First-principles data

Formula	Space group	Theory	Formation enthalpy [eV/atom]	measured
Cs2SO4	Pnma	HSE06	-1.93	formation enthalpy -1443 kJ/mol (298 K)
CsCl-type ScRh	-	PBE0	-1.27	formation enthalpy -189 kJ/mol
tetragonal Na₃SbS₄	P-42₁c, no. 114	vdW-DF-cx	-0.82	-
rutile FeF2	P42/mnm	PBE+U	-2.61	formation enthalpy -2.457 eV/atom (298 K)